{"compound": "MgCdZn2Te4", "space_group": "Cm, no. 8", "system": "(010)-oriented surface, 6.6 Å thick layer", "method": "MACE-MPA-0 (machine-learned potential)", "surface energy σ [J/m²]": 0.22}
{"compound": "3C-carborundum", "space_group": "F-43m, no. 216", "system": "(110)-oriented surface, 9.2-Å-thick slab passivated with hydrogen", "method": "PBE0@PBE", "ionization potential [eV]": 6.08}
{"compound": "In6As3SbP2", "space_group": "P31m, no. 157", "method": "SevenNet-l3i5 (machine-learned potential)", "mean atomic volume [Å3/atom]": 29.5}
{"compound": "trigonal BaSi2", "space_group": "P-3m1", "system": "(11-20) surface, 10.2 Å film", "method": "LDA", "remark": "doubtful: it includes the strain energy of another functional's geometry", "surface energy σ [J/m²]": 0.74}
{"compound": "Cd2SO", "space_group": "P4/mmm", "method": "PBEsol", "K0 [GPa]": 103}
{"compound": "Hf2AlRu3", "space_group": "P-3m1, no. 164", "method": "PET-OMAD-S (machine-learned potential)", "ΔHf [eV per atom]": -0.77}
{"compound": "Mg3TeSe2", "space_group": "Cmc21", "method": "LDA", "ΔHf [eV per atom]": -1.05}
{"compound": "ordered Ge0.75Si0.25O2", "space_group": "P2/m, no. 10", "system": "neutral germanium vacancy (V_{Ge}) (site 2 of 2), 48-atom host supercell, chemical potentials taken from the elemental phases", "method": "PBE", "formation enthalpy [eV]": 10.93}
{"compound": "AlN", "space_group": "Fm-3m", "method": "PBEsol", "a [Å]": 4.045, "density [g/cc]": 4.113, "⟨dNN⟩ [Å]": 2.023, "minimum nearest-neighbour distance [Å]": 2.023, "lab value": "a = 4.045 Å (powder); AlN (hexagonal, P63mc): density 3.28 g/cm³"}
{"compound": "NaLiBi2O6", "space_group": "R32, no. 155", "method": "SevenNet-l3i5+D3(BJ) (machine-learned potential)", "ΔHf [eV per atom]": -1.21}
{"compound": "ordered Si0.5Ge0.5", "space_group": "P-3m1, no. 164", "system": "neutral germanium vacancy (V_{Ge}) (next to 4 Ge), 32-atom simulation cell, -1.2% equibiaxial strain parallel to (0001)", "method": "PBEsol", "calculated HOMO-LUMO gap [eV]": 0.000}
{"compound": "Ni2Cu3", "space_group": "C2/m, no. 12", "system": "(100)-oriented surface, 3.6 Å thick layer", "method": "PBEsol", "work function φ [eV]": 4.82}
{"compound": "ZnCdSn2O6", "space_group": "R3, no. 146", "method": "SevenNet-0 (machine-learned potential)", "mean atomic volume [Å3/atom]": 12.7}
{"compound": "ZrTiSeS5", "space_group": "Pm, no. 6", "system": "atomically thin sheet, 2-layer", "method": "PBE+D3(BJ)", "⟨dNN⟩ [Å]": 2.343, "geometric thickness (center to center of the outermost atoms) [Å]": 15.02, "average layer-to-layer distance [Å]": 8.968}
{"compound": "ordered HfSe0.75Te1.25", "space_group": "P3m1, no. 156", "system": "iodine at the tellurium position (I_{Te}) (site 1 of 5), site fraction 1/15", "method": "vdW-DF-cx", "remark": "doubtful: it includes the strain energy of another functional's geometry", "substitution energy [eV]": -0.45}
{"compound": "YAl3N4", "space_group": "Cm, no. 8", "system": "(010)-oriented surface, 4.9 Å thick layer", "method": "HSE06@PBE", "electron affinity (EA) [eV]": 2.54}
{"compound": "TiSiN2O", "space_group": "Cc, no. 9", "method": "PW91", "remark": "doubtful", "effective mass of electrons [m₀]": 3.72}
{"compound": "TaSn3Se8", "space_group": "P2/m, no. 10", "system": "neutral tantalum-on-tin antisite defect (Ta_{Sn}) (site 1 of 2), 24-atom host supercell, chemical potentials taken from the elemental phases", "method": "LAK", "remark": "doubtful: it includes the strain energy of another functional's geometry", "formation enthalpy [eV]": -1.45}
{"compound": "Ga2BAs3", "space_group": "Cm, no. 8", "system": "neutral boron interstitial (B_{i}), 30-atom host supercell", "method": "SCAN", "calculated widest gap in the density of states around EF [eV]": 0.584, "calculated HOMO-LUMO gap [eV]": 0.000}
{"compound": "α-ZrSi", "space_group": "Pnma", "system": "(010) surface, 3.8 Å film", "method": "PW91", "remark": "doubtful: it includes the strain energy of another functional's geometry", "surface energy σ [J/m²]": 1.83}
{"compound": "CoP", "space_group": "Pnma", "method": "r2SCAN", "D(E) averaged from about 0.2 eV below to about 0.2 eV above EF [states/eV per atom]": 0.502}
{"compound": "GaScAl2O6", "space_group": "R3, no. 146", "method": "PBE", "ΔHf [eV per atom]": -2.80}
{"compound": "In2AlGaO6", "space_group": "R3, no. 146", "method": "r2SCAN", "remark": "doubtful: it includes the strain energy of another functional's geometry", "ΔE_mix vs. R3c InAlO3 and R3c InGaO3 [meV/atom]": 3.346}
{"compound": "HfTi2TaSi8", "space_group": "Pm", "system": "neutral Hf-on-Ti antisite (site 2 of 2), 24-atom cell, from the pure elements", "method": "optB86b-vdW", "remark": "doubtful: it includes the strain energy of another functional's geometry", "formation enthalpy [eV]": 0.13}
{"compound": "Al3In3SbAs4P", "space_group": "Cm, no. 8", "method": "BLYP", "remark": "doubtful: it includes the strain energy of another functional's geometry", "ΔE_mix vs. Cm In6SbAs4P and Cm Al6SbAs4P [meV/atom]": 8.584}
{"compound": "alpha-tin(II) oxide", "system": "atomically thin sheet, 2-layer", "method": "vdW-DF-cx", "cleavage energy Ecl [J/m²]": 0.56}
{"compound": "Li5Cl4Br", "space_group": "I4/mmm", "system": "neutral Li vacancy (next to 6 Cl), 50-atom cell, from the pure elements", "method": "PBEsol", "formation enthalpy [eV]": 4.68}
{"compound": "SnSi3CGe3", "space_group": "Cm, no. 8", "method": "PBEsol", "a [Å]": 12.56, "cell parameter along the b axis [Å]": 3.835, "unit cell dimension c [Å]": 6.634, "density [g/cc]": 4.564, "⟨dNN⟩ [Å]": 2.186, "β (conventional cell) [degrees]": 99.71}
{"compound": "Al6Sb5As", "space_group": "P31m, no. 157", "method": "PBEsol", "effective mass of electrons [m₀]": 0.13}
{"compound": "CuSn3O4", "space_group": "Pmm2, no. 25", "method": "PBE+D3+U", "calculated band gap [eV]": 0.00}
{"compound": "InAl3O6", "space_group": "R3", "method": "MACE-MPA-0+D3(BJ) (machine-learned potential)", "elastic constant C44 [GPa]": 106.2, "highest Γ-point phonon frequency of the simulation cell [cm-1]": 713.3, "ν_VRH": 0.271, "polycrystalline longitudinal sound velocity [km/s]": 8.470, "vt (polycrystal) [km/s]": 4.750, "Debye temperature derived from elastic moduli [K]": 742.6}
{"compound": "dicadmium stannate", "space_group": "Pbam, no. 55", "system": "neutral cadmium vacancy (V_{Cd}), 28-atom host supercell", "method": "r2SCAN", "total spin moment per cell [μ_B]": 2, "maximum local spin moment [μ_B]": 0.279}